monoclinic TlSbP2S6 (space group P2_1) | strained cells' stresses (r2SCAN+rVV10) | P-wave modulus (AMSET input) 36 GPa
rhombohedral ZrNbC2 (space group R-3m) | r2SCAN | root-mean-square band velocity at E_F 7.03 10⁵ m/s
monoclinic Ti2Nb5Mo4 (space group C2/m) | r2SCAN, for the best-conducting or the mean polarisation (remark: above a zero of ε1 at 3.24 eV that is too damped to count) | lowest plasmon energy (best-conducting or mean polarization) 10.96 eV
cubic Zr3Al2N(111) surface (space group P4_132) | r2SCAN | specific surface energy 1.87 J m⁻²
rhombohedral HgCdTeS (space group R3m) | r2SCAN+rVV10 | light transmittance τ_v of a layer of thickness 10 nm under daylight illumination 54 % | −ε′/ε″ (1550 nm) 0.00 | reflectivity at 1550 nm 25 % | reflectivity difference ΔR between polarisations at λ = 1550 nm 2 points
Ba5Nb4O15 (space group P-3m1) | DD-RSH-CAM with spin-orbit coupling | theoretical bandgap energy 5.13 eV; vs experimental value: band gap = 3.59 eV (powder, UV-vis diffuse reflectance)
monoclinic Ta2TeSe2 (space group P2_1/m) | r2SCAN+rVV10 | current spin polarization (I_maj − I_min)/(I_maj + I_min) 0.00 % | root-mean-square band velocity at E_F 2.44 10⁵ m/s | smallest principal plasma frequency 1.16 eV | resistivity–MFP product 49.5 10⁻¹⁶ Ω m² | (ρλ)_min (best transport axis) 28.7 10⁻¹⁶ Ω m² | ρ_0λ along the worst transport axis 78.8 10⁻¹⁶ Ω m²
RaMg2Sb2O8 (space group R-3) | r2SCAN | ρ_calc 5.55 g/cc | energy relative to competing phases 152 meV atom⁻¹ | E_coh 4.69 eV/atom
monoclinic YAsP4 (space group P2_1/m) | r2SCAN | atomic volume 21.1 Å³ per atom
tetragonal Cu2BeSnTe4 (space group I-4) | r2SCAN's bands fitted to HSE06's (with spin-orbit coupling) | HSE06+SOC band gap of the bands used 0.56 eV
monoclinic LuZnGaO4 (space group P2_1/m) | r2SCAN | ρ_calc 7.46 g/cc | E_coh 5.44 eV/atom
ScGaO3 (space group C2/m), temperature: 300 | HSE06 | component of the lattice thermal conductivity tensor along c at 300 K (DFT-HSE06, BTE) 18.73 W/(m K)
RbAg2AsS4 (space group I222), (031) surface | r2SCAN | specific surface energy 0.23 J m⁻²
monoclinic BaC2 (space group C2/c) | r2SCAN | total magnetic moment per atom 0.00 μ_B/atom
orthorhombic CdInAsS (space group Pmn2_1) | r2SCAN | total magnetic moment per atom 0.00 μ_B/atom
hexagonal PrNiZn(11-21) surface (space group P-62m), spin-unpolarized | r2SCAN | specific surface energy 1.11 J m⁻²
Ba2Cu3VS6 (space group C2/c) | BSE on r2SCAN | linear dichroism in S K-edge XAS 0.08 Mb | BSE depth of the lowest-energy S K-edge XAS peak below the CBM 0.7 eV
cubic MgZn3S4 (space group P-43m), temperature: 300, mass of: Mg, mass: 65.4 | Boltzmann equation in r2SCAN+rVV10, with Mg's mass set to 65.4 | wave-like tunneling fraction of the lattice thermal conductivity at 300 K from the Boltzmann transport equation in r2SCAN with the mass of one element altered 1.12 % | Γ_4ph/Γ_total of heat-carrying phonons at 300 K (r2SCAN, BTE, mass of one element changed) 20.7 % | mean free path Λ_50 at which the normalized cumulative κ_lat reaches 0.5 (r²SCAN BTE, one element's mass modified, T = 300 K) 281.2 nm | BTE-calculated LTC along the a axis at 300 K using r2SCAN with one element assigned a different mass 28.54 W/(m K) | κ_L along b at 300 K (r2SCAN, phonon BTE, modified mass for one element) 28.54 W/(m K) | r²SCAN Boltzmann transport lattice thermal conductivity κ_lat along c at 300 K with an artificial mass for one element 28.54 W/(m K)
orthorhombic BiTaO4, temperature: 600, bands: hse06, carriers: electrons, doping: 19 | strained cells' stresses (r2SCAN+rVV10) | P-wave modulus (AMSET input) 174 GPa
rhombohedral Ba4SrO5 (space group R-3m) | r2SCAN with the gap of HSE06, with independent particles | extinction coefficient k of the film at 193 nm 0.39 | refractive index n of the film at 193 nm 2.25
monoclinic Al2Si2O7 (space group C2/c) | G₀W₀@r2SCAN | minimum vertical band gap from one-shot GW with spin-orbit coupling 8.88 eV | theoretical G0W0+SOC direct–fundamental gap difference 0.00 eV
tetragonal Ba3Nb2O7 (space group I4/mmm) | r2SCAN | E_form -3.07 eV/atom
tetragonal ZrGe2O6 (space group P4_2/mnm) | HSE06 with spin-orbit coupling where it matters, over all directions | electron band mass 0.75 mₑ
AgIn5Se4S4 (space group P-42m) | r2SCAN+rVV10 | total magnetic moment per atom 0.00 μ_B/atom